DFT results

With LDA, we obtain for alpha-cristobalite silicon dioxide(001) surface (8.8 Å thick film) an EA of 4.87 eV. When SiO2 (amorphous) is measured, the electron affinity is 0.9 eV (298 K).
With PW91, we obtain for tetragonal tungsten disilicide(001) surface [I4/mmm] (11.7 Å thick film) a N(E) within ~0.2 eV of EF of 0.488 states/eV per atom.
Calculations on SrMg2Bi2(11-20) surface [P-3m1] (9.7 Å thick film) with HSE06@PBE yield an ionization potential of 4.34 eV.
With r²SCAN, we obtain for In2SbAs(010) surface [Cm] (20.1 Å thick film) an EA of 4.22 eV.
With r²SCAN, we obtain for Cd2SiGeAs4 [I-4] a vt (polycrystal) of 2.492 km/s and an elastic Debye temperature θD of 284.3 K.
Calculations on TaW2C3 [P-6m2] with PET-OMat-S (machine-learned potential) yield a bulk modulus B of 343 GPa.
Calculations on BaNCSCl(010) surface [P21/m] (9.2 Å thick film) with GLLB-SC yield a calculated band gap of 6.33 eV.
Calculations on an isolated sheet of 1T-PtSSe (2 layers thick) with PBE+D3(BJ) (remark: doubtful) yield an ionization potential of 4.62 eV.
With PBEsol, we obtain for ScGa3O6 [Cm] an E_f of -2.28 eV per atom.
With LDA, we obtain for Sc2OSSe [P63mc] a calculated smallest direct gap of 1.254 eV.
With PET-OMAD-S (machine-learned potential), we obtain for ScB2N3(110) surface [C2/m] (7.6 Å thick film) a surface energy σ of 1.58 J m⁻².
With PET-OMat-S+D3(BJ) (machine-learned potential), we obtain for karrooite (magnesium dititanate) a cell volume per atom of 11.5 Å³/atom. Measurements on it find a volume of 11.37 Å³/atom (diffraction).
Calculations on a neutral nitrogen-site vacancy (next to 1 Mo and 3 W) in WMoN2 [P3m1] (36 atoms per supercell) with PBEsol yield a mean radial shift ⟨Δr⟩ of the defect's first neighbours (negative if inward) of -0.102 angstrom and a max. displacement of host atoms of 0.198 angstrom.
Calculations on substitutional gallium on the germanium site in CeCu2Ge2 [I4/mmm] (1 out of 10) with PBE yield a substitutional energy of 0.12 eV.
Calculations on In2NAs(100) surface [Pmn21] (5.8 Å thick film) with PBEsol yield a calculated smallest direct gap of 0.722 eV.
With PBEsol, we obtain for YNbPd(110) surface [I4mm] (11.4 Å thick film) a N(E) within ~0.2 eV of EF of 1.057 states/eV per atom.
With HSE06@PBE, we obtain for a (110)-oriented film of disilicon dinitride oxide (around 9 Å in thickness) a calculated band gap of 5.16 eV.
Calculations on CaZrGa2Pb2 [Amm2] with LDA yield a N(E) within ~0.2 eV of EF of 0.550 states/eV per atom.
Calculations on the (010) surface of LiCaN [Pnma] (3.6 Å film) with TPSS (remark: doubtful: it includes the strain energy of another functional's geometry) yield a surface energy σ of 0.83 J m⁻².
With r²SCAN, we obtain for an isolated sheet of InAlSeTe [P3m1] (3 layers thick) (remark: doubtful) an ionization potential of 5.70 eV.
With PBEsol, we obtain for an isolated sheet of niobium disulphide [R-3m] (1-layer-thick film) a N(E) within ~0.2 eV of EF of 0.596 states/eV per atom.
With HSE06@PBE, we obtain for a sheet of 2H-WTe2 [P63/mmc] (4 layers) (remark: doubtful: the step to a band edge, which was taken from another method's bands, may not hold here) an ionization potential of 4.71 eV.
With rev-vdW-DF2, we obtain for Co2NiSi6(11-20) surface [P-3m1] (3.8 Å thick film) a N(E) within ~0.2 eV of EF of 0.490 states/eV per atom.
Calculations on FePtGa2(110) surface [P4/mmm] (6.3 Å thick film) with PBEsol (remark: doubtful) yield a work function φ of 4.99 eV.